Simulation summary

Q: What does HSE06@PBE give for InGa2AlO6 (Cm) (at 3 GPa)?
A: The theoretical band gap is 3.49 eV.

Task: estimate the DFT (PBEsol) result for rhombohedral antimony (R-3m) (remark: doubtful).
Answer: density of states within about 0.2 eV of the Fermi level 0.070 states/eV per atom

Q: What does DFT (r2SCAN) give for In3GaP4 (Cm) (remark: doubtful: it includes the strain energy of another functional's geometry)?
A: The formation energy is -0.39 eV per atom.

Q: What does rev-vdW-DF2 give for BiMnS3 (C2/m) (+2.25% biaxial strain in the (010) plane, other dimensions held)?
A: The mean distance to the nearest neighbour is 2.417 Å, the shortest distance from Bi to its first shell of neighbours is 2.714 Å and the longest distance from Bi to its first shell of neighbours is 2.796 Å.

Q: What does PBE0@PBE give for a 2D slab of PbO (lead monoxide) (+1% uniaxial strain along a shortest lattice vector)?
A: The ionization potential is 6.11 eV.

Task: estimate the PET-OMat-S (machine-learned potential) result for PtCu2Al6 (P-3m1).
Answer: elastic constant C44 36.78 GPa, Poisson's ratio (Hill average) 0.327, longitudinal speed of sound in a polycrystal 5.364 km/s, transverse speed of sound in a polycrystal 2.720 km/s and elastic Debye temperature 356.0 K

Task: estimate the rSCAN result for W2NbVS8 (Pmm2) (remark: doubtful).
Answer: density of states within about 0.4 eV of the Fermi level 0.415 states/eV per atom

Task: estimate the DFT (PBEsol) result for HfVN2F2 (Pm) (+2.25% shear strain between [100] and [010]).
Answer: net magnetic moment 0.17 μB per atom

Q: What does DFT (PBE) give for MnNiP (Pnma)?
A: The theoretical band gap is 0.00 eV.

Task: estimate the DFT (PBEsol) result for CsCdF3 (cesium cadmium fluoride) (R3c) (on the lattice of CsPbF3) (remark: doubtful).
Answer: mean distance to the nearest neighbour 2.578 Å

Q: What does PET-OMAD-S (machine-learned potential) give for CuBiOTe (P4/nmm)?
A: The volume is 19.1 Å³ per atom.

Task: estimate the non-SCC DFTB (tight binding) result for C2Si (P3m1).
Answer: lowest optical phonon at the zone centre (negative if imaginary) 252.3 cm⁻¹

Task: estimate the DFT (PBEsol) result for Ta4VC5 (R-3m).
Answer: volume 10.5 Å³ per atom

Q: What does PET-OMat-S (machine-learned potential) give for CrBr2 (P-3m1) (remark: doubtful: it includes the strain energy of another functional's geometry)?
A: The energy relative to the P42/mnm structure is 21.65 meV/atom.

Q: What does DFT (PBE) give for AlNbO4 (aluminium niobate) (P-4m2) (at 10 GPa)?
A: The lowest optical phonon at the zone centre (negative if imaginary) is -55.20 cm⁻¹.

Q: What does DFT (r2SCAN) give for MoP (molybdenum phosphide) (P63/mmc)?
A: The volume is 14.4 Å³ per atom.
In the lab, MoP (P-6m2) shows a volume of 14.35 Å³/atom (diffraction).

Q: What does DFT (PBEsol) give for CoCu3Al8 (C2)?
A: The formation energy is -0.24 eV per atom.

Q: What does DFT (PBEsol) give for CoFe (Pm-3m)?
A: The mean Fermi velocity is 3.319 10⁵ m/s, the spin polarisation near the Fermi level is -64.69 %, the largest spin moment on one atom is 2.682 μB and the energy relative to the Cmmm structure is -41.01 meV/atom.
When it is measured, the ordered moment is 2.9 μB (for Fe, ordered alloy, neutron diffraction and magnetometer).

Task: estimate the DFT (r2SCAN) result for nitratine (sodium nitrate) (R-3c) (-3% biaxial strain in the (0001) plane).
Answer: volume 11.8 Å³ per atom
Experiment gives unstrained NaNO3 (R-3c) a volume of 12.50 Å³/atom (diffraction).

Task: estimate the DFT (PBE) result for PdNiGeSi (P21/m) (+4.5% biaxial strain in the (001) plane, other dimensions held).
Answer: mean distance to the nearest neighbour 2.433 Å, shortest distance from Pd to its first shell of neighbours 2.488 Å and longest distance from Pd to its first shell of neighbours 2.963 Å

Q: What does DFT (PBEsol) give for GeSn4 (R-3m) (+2.4% uniaxial strain along [010])?
A: The lattice constant a is 4.501 Å, the lattice constant c is 55.09 Å, the density is 5.548 g/cm³, the mean distance to the nearest neighbour is 2.725 Å, the shortest distance from Sn to its first shell of neighbours is 2.654 Å and the longest distance from Sn to its first shell of neighbours is 2.837 Å.

Task: estimate the PBE+D3(BJ) result for Se (Pmma) (-1.5% biaxial strain in the (001) plane).
Answer: density of states within about 0.2 eV of the Fermi level 0.455 states/eV per atom, mean Fermi velocity 10.99 10⁵ m/s and mean in-plane stress, positive in tension -1.338 GPa

Task: estimate the DFT (PBE) result for CoNiGeSi (Pmn21) (-0.75% uniaxial strain along [100]).
Answer: density of states within about 0.2 eV of the Fermi level 0.376 states/eV per atom

Task: estimate the revTPSS result for ZrMoN2 (P-3m1) (at 2.5 GPa) (remark: doubtful).
Answer: density of states within about 0.2 eV of the Fermi level 0.301 states/eV per atom